Calculated properties

With r2SCAN shifted to the HSE06 gap, we obtain for KHgAlF6 (space group P-31c) a refractive index at 589 nm (across c) of 1.47 and a refractive index at 589 nm (along c) of 1.42.

With r²SCAN, we obtain for Pt<sub>7</sub>Sr<sub>3</sub>B<sub>2</sub> (space group R-3m) an absorption of a small sphere in water (400 to 700 nm) of 21 μm²/μm³ and an absorption of a small sphere in water (700 to 1350 nm) of 3.9 μm²/μm³.

Calculations on CuRhTi<sub>4</sub> (space group P4/mmm) with r²SCAN yield a reflectance (450 nm) of 55 %, a reflectance (550 nm) of 63 %, a reflectance (633 nm) of 60 % and a reflectance (650 nm) of 60 %.

Calculations on MnS2 (space group P21/c) with r²SCAN yield an energy above hull of 237 meV/atom, a cohesive energy of 3.59 eV/atom and a density of 4.87 g/cm³. In the lab, MnS2 (Pa-3) shows a density of 3.46 g/cm³.

Calculations on MnSbSe4 (space group P2/m) with HSE yield a calculated band gap of 0.00 eV.

Calculations on ZrMn2Ge2 (space group I4/mmm) with r²SCAN yield a states at the Fermi level of 0.47 per eV per atom.

With r2SCAN+rVV10, we obtain for Pb<sub>9</sub>O<sub>4</sub>Br<sub>10</sub> (space group P4/n) a formation energy of -1.19 eV per atom.

Calculations on Zn<sub>5</sub>Ag<sub>4</sub>Ti (space group P4/mmm) with r²SCAN yield a wavelength (dip in reflectance) of 400 nm and a reflectance (dip in reflectance) of 54 %.

Calculations on Cu<sub>9</sub>CaSr<sub>2</sub> (space group R-3m) with r²SCAN yield a states at the Fermi level of 0.46 per eV per atom.

With r2SCAN+rVV10, we obtain for C<sub>20</sub>H<sub>30</sub>Br<sub>2</sub>Th (space group Fmm2) an electrons per atom (filled shells, Br 4p) of 5.4 and a band centre from the valence band top (filled shells, Br 4p) of -2.04 eV.

With r²SCAN, we obtain for InZr<sub>2</sub>Hf (space group P4/mmm) a shear modulus of 58.4 GPa, a Young's modulus of 147 GPa, a Poisson ratio of 0.26, a density of 8.97 g/cm³, a hydrostatic bulk modulus of 103 GPa and a universal anisotropy index of 0.72.

Calculations on BaSe2S (space group Cc) with r2SCAN+rVV10 yield an electrons per atom (filled shells, Ba 5p) of 6.0, a band centre from the valence band top (filled shells, Ba 5p) of -12.78 eV, an electrons per atom (filled shells, Se 4p) of 4.6, a band centre from the valence band top (filled shells, Se 4p) of -2.19 eV, an electrons per atom (filled shells, S 3p) of 4.4 and a band centre from the valence band top (filled shells, S 3p) of -3.40 eV.

Calculations on Cs<sub>2</sub>ClF (space group R-3m) with r2SCAN+rVV10 yield an electron density of states mass of 0.43 m_e, an effective density of conduction states at 300 K of 7.1e+18 per cm³, a distance to the next conduction band of 0.98 eV, a hole mass of 8.7 m_e, a hole density of states mass of 17 m_e and an effective density of valence states at 300 K of 1.7e+21 per cm³.

With r²SCAN, we obtain for Fe2MnAl (space group F-43m) a permittivity at 633 nm (ε1) of -0.74 and a permittivity at 633 nm (ε2) of 18.

Calculations on MgTe<sub>6</sub>O<sub>13</sub> (space group R-3) with r²SCAN yield an energy above hull of 1 meV/atom, a cohesive energy of 3.89 eV/atom, a density of 5.76 g/cm³ and a formation energy with spin-orbit coupling of -1.261 eV/atom. When it is measured, the formation enthalpy is -2526 kJ/mol, or -1.309 eV per atom (at 298 K, by acid-solution calorimetry).

Calculations on MoGaAl4 (space group Cmc21) with r²SCAN yield a mean Bader basin volume (Mo) of 23.1 Å³, a mean Bader basin volume (Ga) of 18.3 Å³ and a mean Bader basin volume (Al) of 12.6 Å³.

With r²SCAN, we obtain for Mg4Pd15Zn (space group P4/mmm) an interband ε2 (3 eV) of 10 and an interband ε2 (5 eV) of 4.5.

With r²SCAN, we obtain for Al<sub>2</sub>IrFe (space group I4/mmm) a calculated band gap with spin-orbit coupling of 0.00 eV.

With r2SCAN+rVV10, we obtain for NH<sub>5</sub>VO<sub>6</sub>P (space group Pca2<sub>1</sub>) a formation energy of -1.63 eV per atom.

Calculations on Sc<sub>3</sub>GeC (space group Pm-3m) with r²SCAN yield a permittivity at 633 nm (ε1) of 7.6 and a permittivity at 633 nm (ε2) of 15.

With r²SCAN, we obtain for PtRhMg<sub>2</sub> (space group P4/mmm) a states at the Fermi level per eV per atom of its element (Rh 4d) of 0.42 and a states at the Fermi level per eV per atom of its element (Pt 5d) of 0.24.

With r2SCAN+rVV10, we obtain for Nb<sub>3</sub>FeSe<sub>8</sub>S<sub>2</sub> (space group Pm) a states at the Fermi level per eV per atom of its element (Fe 3d) of 0.72, a states at the Fermi level per eV per atom of its element (Nb 4d) of 0.50, a states at the Fermi level per eV per atom of its element (Se 4p) of 0.18 and a states at the Fermi level per eV per atom of its element (S 3p) of 0.19.

With r²SCAN, we obtain for AuAg<sub>2</sub>Mg<sub>3</sub> (space group P-3m1) an absorption of a small sphere in water (400 to 700 nm) of 10 μm²/μm³ and an absorption of a small sphere in water (700 to 1350 nm) of 2.8 μm²/μm³.

With r²SCAN, we obtain for RbTa3O6(SeO3)2 (space group P-3m1) an electrons per atom (filled shells, Rb 4p) of 6.0, a band centre from the valence band top (filled shells, Rb 4p) of -8.29 eV, an electrons per atom (filled shells, Ta 5d) of 2.3, a band centre from the valence band top (filled shells, Ta 5d) of -3.77 eV, an electrons per atom (filled shells, Se 4p) of 2.1 and a band centre from the valence band top (filled shells, Se 4p) of -4.73 eV.